monoclinic barium niobium fluoride Ba2NbF8 (Cm, No. 8) | r2SCAN | K/μ 1.97 | longitudinal speed of sound 4.28 km s⁻¹ | S-wave velocity V_S 2.36 km s⁻¹ | average sound velocity 2.63 km s⁻¹ | Debye characteristic temperature 314 K | lower limit of lattice thermal conductivity 0.81 W/m·K
orthorhombic intermetallic LaNi4Pt (Cmmm, No. 65) | r2SCAN (remark: metallic, and in good metals electrons carry most of the heat) | K/μ 2.30 | longitudinal speed of sound 4.85 km s⁻¹ | S-wave velocity V_S 2.55 km s⁻¹ | average sound velocity 2.85 km s⁻¹ | Debye characteristic temperature 345 K | lower limit of lattice thermal conductivity 0.91 W/m·K
rhombohedral manganese tin telluride MnSnTe2 (R-3m, No. 166) | r2SCAN+rVV10 (remark: metallic, and in good metals electrons carry most of the heat) | K/μ 1.89 | longitudinal speed of sound 3.68 km s⁻¹ | S-wave velocity V_S 2.05 km s⁻¹ | average sound velocity 2.28 km s⁻¹ | Debye characteristic temperature 224 K | lower limit of lattice thermal conductivity 0.47 W/m·K
rhombohedral intermetallic Pt2CuAg (R-3m, No. 166) | r2SCAN (remark: metallic, and in good metals electrons carry most of the heat) | K/μ 2.92 | longitudinal speed of sound 4.26 km s⁻¹ | S-wave velocity V_S 2.07 km s⁻¹ | average sound velocity 2.32 km s⁻¹ | Debye characteristic temperature 282 K | lower limit of lattice thermal conductivity 0.77 W/m·K
Sr3ZnAl4 (Pmmn) | r2SCAN (remark: metallic, and in good metals electrons carry most of the heat) | K/μ 1.66 | longitudinal speed of sound 4.63 km s⁻¹ | S-wave velocity V_S 2.67 km s⁻¹ | average sound velocity 2.97 km s⁻¹ | Debye characteristic temperature 291 K | lower limit of lattice thermal conductivity 0.60 W/m·K
orthorhombic potassium scandium antimonide K3ScSb2 (Ibam, No. 72) | r2SCAN+rVV10 | K/μ 1.94 | longitudinal speed of sound 3.09 km s⁻¹ | S-wave velocity V_S 1.71 km s⁻¹ | average sound velocity 1.90 km s⁻¹ | Debye characteristic temperature 167 K | lower limit of lattice thermal conductivity 0.31 W/m·K
tetragonal scandium rhodium beryllium boride Sc2Rh5BeB2 (P4/mbm, No. 127) | r2SCAN (remark: metallic, and in good metals electrons carry most of the heat) | K/μ 2.13 | longitudinal speed of sound 6.34 km s⁻¹ | S-wave velocity V_S 3.41 km s⁻¹ | average sound velocity 3.81 km s⁻¹ | Debye characteristic temperature 488 K | lower limit of lattice thermal conductivity 1.4 W/m·K
orthorhombic intermetallic Ti2Pd3Pt (Cmmm, No. 65) | r2SCAN (remark: metallic, and in good metals electrons carry most of the heat) | K/μ 2.38 | longitudinal speed of sound 5.21 km s⁻¹ | S-wave velocity V_S 2.70 km s⁻¹ | average sound velocity 3.03 km s⁻¹ | Debye characteristic temperature 365 K | lower limit of lattice thermal conductivity 0.97 W/m·K
TiFeIr6 (P4/mmm) | r2SCAN (remark: metallic, and in good metals electrons carry most of the heat) | K/μ 1.81 | longitudinal speed of sound 5.43 km s⁻¹ | S-wave velocity V_S 3.06 km s⁻¹ | average sound velocity 3.40 km s⁻¹ | Debye characteristic temperature 420 K | lower limit of lattice thermal conductivity 1.1 W/m·K
Y2SnTe (R-3m) | r2SCAN+rVV10 (remark: metallic, and in good metals electrons carry most of the heat) | K/μ 1.69 | longitudinal speed of sound 4.20 km s⁻¹ | S-wave velocity V_S 2.41 km s⁻¹ | average sound velocity 2.68 km s⁻¹ | Debye characteristic temperature 257 K | lower limit of lattice thermal conductivity 0.52 W/m·K
orthorhombic yttrium zirconium sulfide Y2ZrS5 (Pnma, No. 62) | r2SCAN | K/μ 1.87 | longitudinal speed of sound 5.94 km s⁻¹ | S-wave velocity V_S 3.32 km s⁻¹ | average sound velocity 3.69 km s⁻¹ | Debye characteristic temperature 402 K | lower limit of lattice thermal conductivity 0.94 W/m·K
orthorhombic ordered InSn0.5Ge0.5P2 (Fmm2, No. 42) | r2SCAN (remark: metallic, and in good metals electrons carry most of the heat) | K/μ 1.73 | longitudinal speed of sound 4.61 km s⁻¹ | S-wave velocity V_S 2.64 km s⁻¹ | average sound velocity 2.93 km s⁻¹ | Debye characteristic temperature 302 K | lower limit of lattice thermal conductivity 0.66 W/m·K
cubic silver rhodium sulfide AgRh2S4 (Fd-3m, No. 227) | r2SCAN (remark: metallic, and in good metals electrons carry most of the heat) | K/μ 6.24 | longitudinal speed of sound 4.78 km s⁻¹ | S-wave velocity V_S 1.74 km s⁻¹ | average sound velocity 1.97 km s⁻¹ | Debye characteristic temperature 223 K | lower limit of lattice thermal conductivity 0.66 W/m·K
rhombohedral manganese tin telluride Mn4SnTe8 (R-3m, No. 166) | r2SCAN+rVV10 (remark: metallic, and in good metals electrons carry most of the heat) | K/μ 1.77 | longitudinal speed of sound 2.93 km s⁻¹ | S-wave velocity V_S 1.66 km s⁻¹ | average sound velocity 1.85 km s⁻¹ | Debye characteristic temperature 179 K | lower limit of lattice thermal conductivity 0.37 W/m·K
monoclinic CrSiO2 (P2/c, No. 13) | r2SCAN+U (remark: metallic, and in good metals electrons carry most of the heat) | K/μ 1.68 | longitudinal speed of sound 7.92 km s⁻¹ | S-wave velocity V_S 4.56 km s⁻¹ | average sound velocity 5.07 km s⁻¹ | Debye characteristic temperature 685 K | lower limit of lattice thermal conductivity 2.0 W/m·K
LaY3V4O16 (C222) | r2SCAN | K/μ 2.77 | longitudinal speed of sound 6.71 km s⁻¹ | S-wave velocity V_S 3.31 km s⁻¹ | average sound velocity 3.72 km s⁻¹ | Debye characteristic temperature 462 K | lower limit of lattice thermal conductivity 1.3 W/m·K
triclinic Er(ClO4)3·H2O (P-1, No. 2) | r2SCAN | K/μ 1.94 | longitudinal speed of sound 3.45 km s⁻¹ | S-wave velocity V_S 1.91 km s⁻¹ | average sound velocity 2.13 km s⁻¹ | Debye characteristic temperature 273 K | lower limit of lattice thermal conductivity 0.75 W/m·K
tetragonal intermetallic LaAl11 (I41/amd, No. 141) | r2SCAN (remark: metallic, and in good metals electrons carry most of the heat) | K/μ 2.85 | longitudinal speed of sound 5.98 km s⁻¹ | S-wave velocity V_S 2.93 km s⁻¹ | average sound velocity 3.29 km s⁻¹ | Debye characteristic temperature 373 K | lower limit of lattice thermal conductivity 0.96 W/m·K
rhombohedral intermetallic CaMg3Ni8 (R3m, No. 160) | r2SCAN (remark: metallic, and in good metals electrons carry most of the heat) | K/μ 2.04 | longitudinal speed of sound 5.87 km s⁻¹ | S-wave velocity V_S 3.20 km s⁻¹ | average sound velocity 3.57 km s⁻¹ | Debye characteristic temperature 447 K | lower limit of lattice thermal conductivity 1.2 W/m·K
Mn2Ni4Zn3 (P-3m1) | r2SCAN (remark: metallic, and in good metals electrons carry most of the heat) | K/μ 2.59 | longitudinal speed of sound 5.27 km s⁻¹ | S-wave velocity V_S 2.66 km s⁻¹ | average sound velocity 2.98 km s⁻¹ | Debye characteristic temperature 387 K | lower limit of lattice thermal conductivity 1.1 W/m·K
tetragonal intermetallic CoNi5 (P4/mmm, No. 123) | r2SCAN (remark: metallic, and in good metals electrons carry most of the heat) | K/μ 2.09 | longitudinal speed of sound 6.28 km s⁻¹ | S-wave velocity V_S 3.40 km s⁻¹ | average sound velocity 3.79 km s⁻¹ | Debye characteristic temperature 515 K | lower limit of lattice thermal conductivity 1.5 W/m·K
monoclinic Ag3Ca2AsO6 (C2/m, No. 12) | r2SCAN | K/μ 3.20 | longitudinal speed of sound 5.23 km s⁻¹ | S-wave velocity V_S 2.46 km s⁻¹ | average sound velocity 2.77 km s⁻¹ | Debye characteristic temperature 338 K | lower limit of lattice thermal conductivity 0.95 W/m·K
monoclinic intermetallic Sr2Zn3In (Cm, No. 8) | r2SCAN (remark: metallic, and in good metals electrons carry most of the heat) | K/μ 1.64 | longitudinal speed of sound 3.58 km s⁻¹ | S-wave velocity V_S 2.07 km s⁻¹ | average sound velocity 2.30 km s⁻¹ | Debye characteristic temperature 234 K | lower limit of lattice thermal conductivity 0.50 W/m·K
monoclinic intermetallic Fe2Pd5Pt2 (C2/m, No. 12) | r2SCAN (remark: metallic, and in good metals electrons carry most of the heat) | K/μ 2.97 | longitudinal speed of sound 4.69 km s⁻¹ | S-wave velocity V_S 2.26 km s⁻¹ | average sound velocity 2.54 km s⁻¹ | Debye characteristic temperature 310 K | lower limit of lattice thermal conductivity 0.86 W/m·K
tetragonal ordered Ba0.5Sr0.5F2 (I41/amd, No. 141) | r2SCAN | K/μ 2.27 | longitudinal speed of sound 4.78 km s⁻¹ | S-wave velocity V_S 2.52 km s⁻¹ | average sound velocity 2.82 km s⁻¹ | Debye characteristic temperature 320 K | lower limit of lattice thermal conductivity 0.80 W/m·K
BaGe3 (P63/mmc) | r2SCAN (remark: metallic, and in good metals electrons carry most of the heat) | K/μ 1.92 | longitudinal speed of sound 3.30 km s⁻¹ | S-wave velocity V_S 1.83 km s⁻¹ | average sound velocity 2.04 km s⁻¹ | Debye characteristic temperature 205 K | lower limit of lattice thermal conductivity 0.44 W/m·K [experimental value: Debye temperature 205 K (polycrystal, calorimetric, normal-state low-temperature heat capacity)]
monoclinic calcium tungsten boride CaWB3 (P21/m, No. 11) | r2SCAN (remark: metallic, and in good metals electrons carry most of the heat) | K/μ 1.28 | longitudinal speed of sound 7.22 km s⁻¹ | S-wave velocity V_S 4.47 km s⁻¹ | average sound velocity 4.93 km s⁻¹ | Debye characteristic temperature 652 K | lower limit of lattice thermal conductivity 1.8 W/m·K
Sr4IrO6 (R-3c) | r2SCAN | K/μ 2.07 | longitudinal speed of sound 5.19 km s⁻¹ | S-wave velocity V_S 2.81 km s⁻¹ | average sound velocity 3.14 km s⁻¹ | Debye characteristic temperature 380 K | lower limit of lattice thermal conductivity 1.0 W/m·K
monoclinic barium gold silicide BaAu3Si2 (C2/m, No. 12) | r2SCAN (remark: metallic, and in good metals electrons carry most of the heat) | K/μ 2.73 | longitudinal speed of sound 3.46 km s⁻¹ | S-wave velocity V_S 1.72 km s⁻¹ | average sound velocity 1.93 km s⁻¹ | Debye characteristic temperature 203 K | lower limit of lattice thermal conductivity 0.48 W/m·K
tetragonal intermetallic NiZn4 (I4/m, No. 87) | r2SCAN (remark: metallic, and in good metals electrons carry most of the heat) | K/μ 2.49 | longitudinal speed of sound 4.80 km s⁻¹ | S-wave velocity V_S 2.46 km s⁻¹ | average sound velocity 2.75 km s⁻¹ | Debye characteristic temperature 350 K | lower limit of lattice thermal conductivity 0.99 W/m·K
monoclinic intermetallic HfAgZn11 (C2/m, No. 12) | r2SCAN (remark: metallic, and in good metals electrons carry most of the heat) | K/μ 1.88 | longitudinal speed of sound 4.64 km s⁻¹ | S-wave velocity V_S 2.59 km s⁻¹ | average sound velocity 2.88 km s⁻¹ | Debye characteristic temperature 349 K | lower limit of lattice thermal conductivity 0.90 W/m·K
hexagonal strontium rhodium boride SrRh6B4 (P6/mmm, No. 191) | r2SCAN (remark: metallic, and in good metals electrons carry most of the heat) | K/μ 2.08 | longitudinal speed of sound 6.29 km s⁻¹ | S-wave velocity V_S 3.41 km s⁻¹ | average sound velocity 3.80 km s⁻¹ | Debye characteristic temperature 469 K | lower limit of lattice thermal conductivity 1.3 W/m·K